Q: What does DFT-r2SCAN give for Rh2Zn5 (R-3m)?
A: The bulk modulus K is 128 GPa.

Q: What does DFT-r2SCAN give for post-perovskite sodium magnesium fluoride?
A: The mean atomic volume is 11 A^3/atom.
As measured, NaMgF3 (Pnma) has a volume of 11.15 Å³/atom (4 K, diffraction).

Task: estimate the DFT-r2SCAN result for Y3Te2 (Pnma).
Answer: mean atomic volume 29 A^3/atom

Task: estimate the r²SCAN+U result for CrTiO4 (I41md).
Answer: maximum magnetic moment on an individual atom 1.85 μ_B, μ_0M 0.39 T, absolute DOS spin polarization at E_F 100 % and energetic preference for ferromagnetism over the lowest-lying alternative ordering 24 meV per magnetic atom

Q: What does DFT-r2SCAN give for TiMnSn4 (P6222)?
A: The G is 34 GPa and the modulus of elasticity is 88 GPa.

Task: estimate the DFT-r2SCAN result for YAlCO (P63mc).
Answer: net spin moment 0.0 μB per atom

Task: estimate the DFT-r2SCAN result for Sm3GaO6(110) surface (Cmc21) (remark: 4f levels left out).
Answer: E_vac − E_VBM 5.3 eV

Q: What does r²SCAN+rVV10 give for BeCdGe2As4 (I-4)?
A: The calculated direct gap E_g^dir is 0.76 eV.

Q: What does DFT-r2SCAN give for ThSc2(10-14) surface (R-3m)?
A: The surface energy γ is 1.1 J m-2.

Q: What does DFT-r2SCAN give for Mo2Ni3Ge (P63/mmc) (remark: the magnetic order is undecided)?
A: The maximum magnetic moment on an individual atom is 0.48 μ_B, the μ_0M is 0.00 T, the absolute DOS spin polarization at E_F is 0.00 % and the energetic preference for ferromagnetism over the lowest-lying alternative ordering is -2 meV per magnetic atom.

Task: estimate the r²SCAN+rVV10 result for ErPbH(100) surface (P4/nmm).
Answer: surface energy γ 0.9 J m-2

Q: What does DFT-r2SCAN give for Fe2Pt (I4/mmm)?
A: The mean atomic volume is 13 A^3/atom.

Q: What does DFT-r2SCAN give for magnesium cobaltite(210) surface (Fd-3m) (no spin) (remark: may be polar)?
A: The surface energy γ is 2.4 J m-2.

Q: What does derived from AFQMC on cohesion (with the RPA's size correction) give for Rb2Mg2S3 (C2/m)?
A: The correlation energy contribution to cohesion is 1.09 eV per atom.

Q: What does OFR2 give for ZrTiAs (I4/mmm)?
A: The crystallographic density D_x is 6.79 g/cm^3 and the DOS at the Fermi level is 0.48 per eV per atom.

Task: estimate the DFT-r2SCAN result for Sr2ZnInSn2 (P63/mmc).
Answer: net spin moment 0.0 μB per atom

Task: estimate the DFT-r2SCAN result for L10 iron platinum.
Answer: formation energy from the elements -0.3 eV per atom
As measured, FePt (P4/mmm) has a formation enthalpy of -45.9 kJ/mol (give or take 0.02).

Q: What does diffusion Monte Carlo on cohesion (with LDA's fixed nodes, against r²SCAN) give for strontium orthoborate (R-3c)?
A: The cohesive energy correction ΔE_coh from diffusion quantum Monte Carlo is -0.10 eV per atom.

Q: What does DFT-r2SCAN give for FeCo4Al (P3m1)?
A: The G is 107 GPa and the modulus of elasticity is 269 GPa.

Q: What does r²SCAN+U give for Fe5(PO4)4 (P-1)?
A: The bulk modulus K is 80 GPa.

Q: What does DFT-r2SCAN give for Ni5Pt2 (P4/mmm)?
A: The maximum magnetic moment on an individual atom is 0.92 μ_B, the μ_0M is 0.67 T, the absolute DOS spin polarization at E_F is 75 % and the energetic preference for ferromagnetism over the lowest-lying alternative ordering is 22 meV per magnetic atom.

Q: What does DFT-r2SCAN give for Ti2Mn4Al3 (I4/mmm)?
A: The μ_0M (r2SCAN) is 0.00 T.

Q: What does DFT-r2SCAN give for Gd3Ni8Sn4 (P63mc)?
A: The maximum magnetic moment on an individual atom is 7.14 μ_B, the μ_0M is 1.09 T, the absolute DOS spin polarization at E_F is 8 % and the energetic preference for ferromagnetism over the lowest-lying alternative ordering is 10 meV per magnetic atom.

Q: What does the RPA on formation and cohesion (on r²SCAN's orbitals) give for norrishite (KLiMn2Si4O12) (remark: from α-Mn and O2 molecules)?
A: The E_f (RPA) is -2.727 eV per atom.

Q: What does DFT-r2SCAN give for MAX-phase Hf2AlC?
A: The crystallographic density D_x is 9.94 g/cm^3, the energy relative to the most stable decomposition products is 24 meV/atom, the atomization energy per atom is 6.75 eV per atom and the DOS at the Fermi level is 0.27 per eV per atom.
Experiment gives Hf2AlC (P63/mmc) a density of 9.94 g/cm³ (theoretical density from lattice parameters).

Task: estimate the r²SCAN+rVV10 result for ordered GeTe0.875Se0.125 (R3m).
Answer: formation energy from the elements -0.1 eV per atom

Q: What does r²SCAN+rVV10 give for Na2GeS3 (P21/c)?
A: The mean atomic volume is 23 A^3/atom.

Q: What does PBEsol+DMFT at 600 K, paramagnetic give for LiNbO3-type manganese titanate?
A: The largest DMFT instantaneous local moment m_inst along the spin quantisation axis is 4.84 μ_B and the largest screened local moment along one axis from paramagnetic DMFT is 4.82 μ_B.

Q: What does DFT-r2SCAN give for trinickel silicide (Pm-3m)?
A: The formation energy from the elements is -0.4 eV per atom.
As measured, it has a formation enthalpy of -149 kJ/mol (298 K).

Task: estimate the DFT-r2SCAN result for Ba2Zn(PO4)2(001) surface (C2/m).
Answer: E_vac − E_VBM 5.9 eV

Task: estimate the DFT-r2SCAN result for cotunnite-type calcium hydride(111) surface.
Answer: surface energy γ 0.7 J m-2

Q: What does r²SCAN+rVV10 give for the (10-10) facet of nickeline (nickel arsenide) (P63/mmc) (no spin)?
A: The surface energy γ is 1.2 J m-2.